DFT results

Compound & Space group & System & Method & Remark & Result & observed \\
\hline
Zr2Ta5C7 & C2/m & -1.6% uniaxial strain along [001] & MACE-MPA-0 (machine-learned potential) & - & energy relative to the unstrained cell 5.562 meV/atom; uniaxial stress, positive in tension -9.677 GPa & - \\
orthorhombic InSe (indium(II) selenide) & Pnnm & Pnnm starting model & LDA & - & volume 24.7 Å³/atom & - \\
TiWRu2 & P4/mmm & - & PET-OMat-S (machine-learned potential) & - & lowest optical phonon at the zone centre (negative if imaginary) 128.0 cm⁻¹ & - \\
tetragonal PbZnSSe & P4/mmm & - & PBEsol & - & density of states within about 0.2 eV of the Fermi level 0.215 states/eV per atom; mean Fermi velocity 7.226 10⁵ m/s & - \\
Zr2CrB2 & P4/mbm & - & LDA & not the ground state & density of states within about 0.2 eV of the Fermi level 0.736 states/eV per atom; spin polarisation near the Fermi level -12.11 %; largest spin moment on one atom 0.241 μB & - \\
MgCdHgSe3 & P3m1 & -0.8% biaxial strain in the (11-20) plane & HSE06@PBE & - & calculated smallest direct gap 1.038 eV & - \\
ilmenite-type SnMnO$_3$ & R-3 & - & LDA & not the ground state & calculated band gap 0.00 eV & - \\
monoclinic AlTa$_2$IrCo$_8$ & Cm & - & PET-OMat-S (machine-learned potential) & - & bulk modulus 185 GPa & - \\
orthorhombic GaAlBP$_3$ & C222$_1$ & - & PW91 & - & hole mass (harmonic mean over directions) 0.316 m_e & - \\
IrCoSi2 & P21 & - & PBE & without LO-TO splitting & highest zone-center phonon 403 cm-1 & - \\
monoclinic KBiHf$_2$O$_6$ & C2/m & - & PBE & - & mean distance from the Hf site to its 5 nearest neighbours 2.052 Å & - \\
trigonal TaNbCN & P3m1 & - & WC & - & density of states within about 0.4 eV of the Fermi level 0.502 states/eV per atom & - \\
orthorhombic Hf$_2$GeSiO$_8$ & Pmmm & fixed Pb$_2$GeSiO$_8$ cell & PBEsol & - & mean distance to the nearest neighbour 1.967 Å; mean distance from the Hf site to its 6 nearest neighbours 2.074 Å & - \\
WNbSSe$_3$ & - & 2D sheet & PET-OMat-S (machine-learned potential) & - & formation energy -0.77 eV/atom & - \\
Ta2WSi3C6 & P3m1 & - & PET-OMAD-S (machine-learned potential) & - & bulk modulus 214 GPa & - \\
hexagonal Ag (metallic silver) & P6/mmm & - & CHGNet 0.3.0 (machine-learned potential) & - & volume 18.3 Å³/atom & Ag (Fm-3m): volume 17.06 Å³/atom (diffraction) \\
trigonal MnFeTe$_2$ & P-3m1 & (0001) in-plane biaxial strain of -0.5% & PBE & - & density of states within about 0.2 eV of the Fermi level 0.611 states/eV per atom; spin polarisation near the Fermi level 1.80 %; largest spin moment on one atom 3.297 μB & - \\
tetragonal Ni (nickel) & I4/mmm & pressurized to 2 GPa & WC & - & density of states within about 0.2 eV of the Fermi level 1.323 states/eV per atom; mean Fermi velocity 3.385 10⁵ m/s; spin polarisation near the Fermi level -60.22 %; largest spin moment on one atom 0.604 μB & Ni (Fm-3m) at ambient pressure: ordered moment 0.6 μB (for Ni, reduced to saturation at 0 K) \\
cubic ZnTiIr$_2$ & Fm-3m & - & r2SCAN & - & volume 14.1 Å³/atom & - \\
ZrPtSSe$_3$ & - & 2D sheet & HSE06@PBE & doubtful & ionization potential 5.87 eV & - \\
wurtzite BAs & P63mc & - & PBEsol & - & formation energy -0.02 eV/atom & - \\
tetragonal SmHfSi & I4/mmm & pressurized to 2 GPa & PBE & - & lattice constant a 4.172 Å; lattice constant c 15.99 Å; density 8.519 g/cm³; mean distance to the nearest neighbour 2.917 Å; shortest distance from Si to its first shell of neighbours 2.822 Å; longest distance from Si to its first shell of neighbours 3.215 Å & - \\
Ba2AlTaO6 & P4/mmm & - & PBEsol & doubtful & electron effective mass 0.41 m_e & - \\
rhombohedral ZnSnO$_3$ (zinc tin trioxide) & R32 & (0001) in-plane biaxial strain of -2.4% & HSE06@PBE & - & calculated smallest direct gap 2.908 eV & unstrained ZnSnO3 (R-3): optical gap 3.7 eV (at an unstated temperature, by optical absorption) \\
Ga5AsSb4 & I-4m2 & +1% biaxial strain in the (110) plane & PBE & - & lattice constant a 4.343 Å; lattice constant c 30.80 Å; density 5.206 g/cm³; mean distance to the nearest neighbour 2.651 Å; shortest distance from Ga to its first shell of neighbours 2.573 Å; longest distance from Ga to its first shell of neighbours 2.687 Å & - \\
monoclinic ordered Cd$_{0.25}$Zn$_{0.75}$O & Cm & - & SevenNet-l3i5 (machine-learned potential) & - & bulk modulus 119 GPa & - \\
W3Mo4 & Fmmm & +0.8% biaxial strain in the (001) plane & PBE & - & volume 16.1 Å³/atom & - \\
B2 LaMg & Pm-3m & - & rSCAN & - & density of states within about 0.2 eV of the Fermi level 1.023 states/eV per atom; mean Fermi velocity 3.464 10⁵ m/s & - \\
molysite (iron trichloride) & - & +3% strain along the [11-20] axis, no transverse cell relaxation & rVV10 & not the ground state & magnetic moment 1.25 μB/atom & - \\
BiSmCuO4 & I4mm & - & PBE & - & calculated band gap 0.00 eV & - \\
tetragonal FePdNiPt & P4/mmm & - & rSCAN & - & density of states within about 0.2 eV of the Fermi level 0.628 states/eV per atom; spin polarisation near the Fermi level -53.71 %; largest spin moment on one atom 3.362 μB & - \\
tetragonal HgBr$_2$ (mercury dibromide) & P4$_2$/nmc & - & LDA & - & volume 30.4 Å³/atom & HgBr2 (Cmc21): volume 32.73 Å³/atom (diffraction) \\